Crystal, Space group, System, Method, Remark, Result, experiment
PbCs2Se3, C2/m, at 6 GPa, HSE06@PBE, -, computed energy gap 0.62 eV, -
open-framework Si (Si24), -, -3% biaxial strain in the (100) plane, GFN1-xTB (tight binding), -, cell volume per atom 22.9 Å³ per atom, "unstrained Si (Fd-3m): volume = 20.02 Å³/atom (298 K, diffraction)"
In2GaAlO6, R3, -, SevenNet-l3i5 (machine-learned potential), -, single-crystal elastic constant C44 68.18 GPa; ν (Hill average) 0.293; longitudinal acoustic velocity (polycrystalline average) 6.465 km s⁻¹; transverse elastic wave velocity in the polycrystal 3.497 km s⁻¹; θD from the mean sound velocity 522.0 K, -
NiCoRu, C2/m, -1.5% uniaxial strain along [010], r2SCAN, -, magnetic moment 0.96 μB/atom, -
NbTaO5, C2/m, -2% uniaxial strain along [010], PET-OMat-S (machine-learned potential), -, cell volume per atom 14.1 Å³ per atom, -
herzenbergite (SnS), -, +3% biaxial strain in the (100) plane, rev-vdW-DF2, -, cell volume per atom 25.6 Å³ per atom, unstrained SnS (Pnma): volume = 24.19 Å³/atom (diffraction)
AlCu, P4/mmm, +2.25% biaxial strain in the (001) plane, vdW-DF-cx, -, cell volume per atom 13.6 Å³ per atom, unstrained AlCu (C2/m): volume = 14.03 Å³/atom (diffraction)
TaSi4C5, R3m, -, PBE, -, cell volume per atom 11.3 Å³ per atom, -
BaCa3S, Pm-3m, -, PET-OMAD-S (machine-learned potential), without LO-TO splitting, highest Γ-point phonon frequency 216 cm⁻¹, -
AgLi5O2S, P4/mmm, +0.75% uniaxial strain along [100], r2SCAN, doubtful, electron effective mass 0.81 m0, -
Mo8ZrHf3, R3m, -1.6% biaxial strain in the (0001) plane, PET-OMAD-S (machine-learned potential), -, cell volume per atom 17.4 Å³ per atom, -
AlInO3, R32, -, LDA, -, computed energy gap 2.69 eV, -
GaCuO2, R3m, at 6 GPa, PBE, -, volumetric strain -5.307 %, -
rocksalt CrN, -, -, r²SCAN+rVV10, not the ground state, cell volume per atom 9.1 Å³ per atom, volume = 8.92 Å³/atom (diffraction)
wurtzite ZnS, -, -, r2SCAN, -, hole effective mass (harmonic mean over directions) 0.478 m0; Tm 1804 K, "hole mass = 0.49 m_e (in the basal plane, top); ZnS (wurtzite, P63mc): melting point = 1722 °C"
In7GaTe4Se4, Pm, -2% uniaxial strain along [100], r²SCAN+D3(BJ), -, cell volume per atom 31.9 Å³ per atom, -
Pb7S2Se5, R-3m, -, MACE-MPA-0 (machine-learned potential), -, formation enthalpy -0.57 eV per atom, -
ZrGe5N8, R-3m, -, rev-vdW-DF2, -, cell volume per atom 11.1 Å³ per atom, -
cubic HfSrO3, Pm-3m, -, GW (G0W0 from PBE), -, computed minimum direct band gap 5.874 eV, "HfSrO3 (Pnma): band gap = 6.1 eV (film, spectroscopic ellipsometry)"
Cd4SSeTe2, Pm, -3% biaxial strain in the (001) plane, PET-OMat-S (machine-learned potential), -, lowest Γ-point phonon frequency excluding acoustic modes (imaginary reported as negative) 21.13 cm⁻¹, -
MoS2, -, "sheet, +0.8% uniaxial strain in its plane, at right angles to a shortest lattice vector", PBE, -, VBM depth below vacuum 5.93 eV, -
Sn5SeTe4, R-3m, +0.5% biaxial strain in the (0001) plane, PBEsol, -, unit-cell parameter a 4.423 Å; c-axis length 53.49 Å; mass density 6.502 g cm⁻³; average nearest-neighbour interatomic distance 3.101 Å; shortest Sn–X distance (X in the first shell) 3.006 Å; distance from tin to the furthest atom in its first coordination sphere 3.147 Å, -
Co2ThGe2, P4/nmm, -, PBEsol, -, formation enthalpy -0.66 eV per atom, -
bcc Fe, Im-3m, -, PBE, -, mass density 8.194 g cm⁻³; average nearest-neighbour interatomic distance 2.450 Å; unit-cell parameter a 2.829 Å; average of the 8 shortest interatomic distances from the Fe site 2.450 Å, "density = 7.86 g/cm³ (α (bcc)), a = 2.866 Å (bcc, ferrite phase in carbon steel)"